Computed values

Calculations on LuH$_{2}$Br in R-3m with BEEF-vdW yield a C$_{13}$ of 5.03 GPa, a C$_{33}$ of 16.92 GPa, a C$_{44}$ of 3.89 GPa and a Poisson's ratio (Hill) of 0.253. Calculations on Mg$_{2}$Au$_{3}$Ag$_{2}$Hg$_{2}$ in Cm with WC (remark: doubtful: it includes the strain energy of another functional's geometry) yield a mixing enthalpy with respect to C2/m Mg$_{2}$Au$_{3}$Ag$_{4}$ and C2/m Mg$_{2}$Au$_{3}$Hg$_{4}$ of -63.83 meV atom⁻¹. With DFT-PBEsol, we obtain for Mg$_{2}$Ga$_{2}$AlVS$_{6}$Se$_{2}$ in Cm a maximum atom-resolved spin moment of 1.659 μB, a median of the optical transition energies of 4.551 eV and a mixing enthalpy with respect to Cm MgGaAlS$_{3}$Se and Cm MgGaVS$_{3}$Se of -0.737 meV atom⁻¹. With DFT-PBEsol, we obtain for neutral C at an interstitial site (C$_{i}$) in HfIn$_{2}$ in P4/mmm (24-atom cell) an electronic density of states near the Fermi level (within about 0.4 eV) of 0.584 states/eV per atom. With DFT (LDA), we obtain for a 2D form of ordered SnS$_{0.25}$Se$_{1.75}$ in Cm (1 layer) (remark: doubtful) a CBM depth below vacuum of 5.29 eV. With DFT-PBEsol, we obtain for ordered SrCuSc$_{0.75}$Al$_{0.25}$N in I4mm a formation enthalpy of -0.50 eV/atom. With DFT-r2SCAN, we obtain for a (0 1 0) slab of Ni$_{3}$Sb$_{2}$As$_{2}$ in P2$_{1}$/c (12.7 Å film) an electronic density of states near the Fermi level (within about 0.2 eV) of 0.572 states/eV per atom. Calculations on PtPdNi$_{2}$ in R-3m with MACE-MPA-0 (machine-learned potential) yield a frequency of the lowest Γ-point optical mode (negative values denote imaginary frequencies) of 33.71 cm^-1. With SG4, we obtain for a Pt-for-Ag substitution (Pt$_{Ag}$) (next to 3 La and 6 Mg) in MgLaAg in P31m (1 in 9) an electronic density of states near the Fermi level (within about 0.4 eV) of 0.967 states/eV per atom. With BEEF-vdW, we obtain for Ta substituting for Hf in HfCo2Al in Fm-3m (1 in 8) (remark: doubtful: it includes the strain energy of another functional's geometry) a ΔE$_{sub}$ of 0.35 eV. With GW (G₀W₀@r2SCAN), we obtain for ordered In$_{0.5}$Ga$_{0.5}$S$_{0.5}$Se$_{0.5}$ in C2/m a calculated width of the largest electronic gap close to E$_{F}$ of 2.081 eV and a calculated energy separation between the highest filled and lowest empty states of 2.081 eV. Calculations on Pd substituting for Se (site 1 of 2) in ε-InSe in P-6m2 (1 in 16) with PET-OMat-S (machine-learned potential) (remark: doubtful: it includes the strain energy of another functional's geometry) yield a ΔE$_{sub}$ of 1.65 eV. Calculations on Ta$_{2}$CrSe$_{6}$ in C2/m with rVV10 yield a lattice parameter a of 16.26 Å, a b of 3.566 Å, a lattice constant c of 7.580 Å, a theoretical density of 7.074 g/cm³, a ⟨d$_{NN}$⟩ of 2.557 Å and a lattice parameter β (conventional cell) of 108.5 deg. Calculations on chalcopyrite zinc germanium arsenide in I-42d with DFT-PBEsol yield a volume of 22.4 Å³ per atom. Measurements on it find a volume of 22.40 Å³/atom (diffraction). Calculations on a (11-20) slab of Ti$_{2}$SnN in P6$_{3}$/mmc (4.7 Å film) with DFT (LDA) yield a work function of 3.55 eV. Calculations on a (1 0 0) slab of BaPd$_{2}$P$_{4}$ in I4/mmm (13.6 Å film) with rVV10 yield a work function of 4.32 eV. Calculations on neutral C at an interstitial site (C$_{i}$) in ScZr$_{4}$In$_{5}$ in P4/mmm (40-atom cell) with DFT-r2SCAN yield a maximum host-atom displacement of 0.158 Å. With HISS, we obtain for a neutral Si vacancy defect (Vac$_{Si}$) (site 2 of 5) in ordered SnSi$_{2.5}$Ge$_{1.5}$C$_{2}$ in P1 (28-atom cell) an electronic density of states near the Fermi level (within about 0.4 eV) of 0.068 states/eV per atom. With DFT-PBEsol, we obtain for Ca$_{3}$Mg$_{4}$La in P4/mmm a formation enthalpy of -0.08 eV/atom. With DFT-r2SCAN, we obtain for As substituting for S (next to 1 Ti and 2 Zr) in a sheet of Zr3TiS8 (1 in 24) (remark: doubtful) a ΔE$_{sub}$ of 2.86 eV. Calculations on MnPdAl$_{2}$ in P4/mmm with PET-OMat-S (machine-learned potential) yield a frequency of the lowest Γ-point optical mode (negative values denote imaginary frequencies) of 121.4 cm^-1. With BEEF-vdW, we obtain for beta-molybdenum diboride an electronic density of states near the Fermi level (within about 0.4 eV) of 0.304 states/eV per atom. With DFT-PBEsol, we obtain for Sr substituting for Ba in Ba6Pt2Au in P-31m (1 in 18) an electronic density of states near the Fermi level (within about 0.4 eV) of 0.648 states/eV per atom. Calculations on a (10-10) film of Ti3In3Al2 (about 13 Å thick (on the ordered crystal's own axes), with Sn for the outermost Al) with DFT-PBEsol yield a ⟨d$_{NN}$⟩ of 2.770 Å, a vertical distance between the top and bottom atoms of 11.59 Å and a distance from a substituent to the closest unsubstituted atom of the slab of 2.762 Å.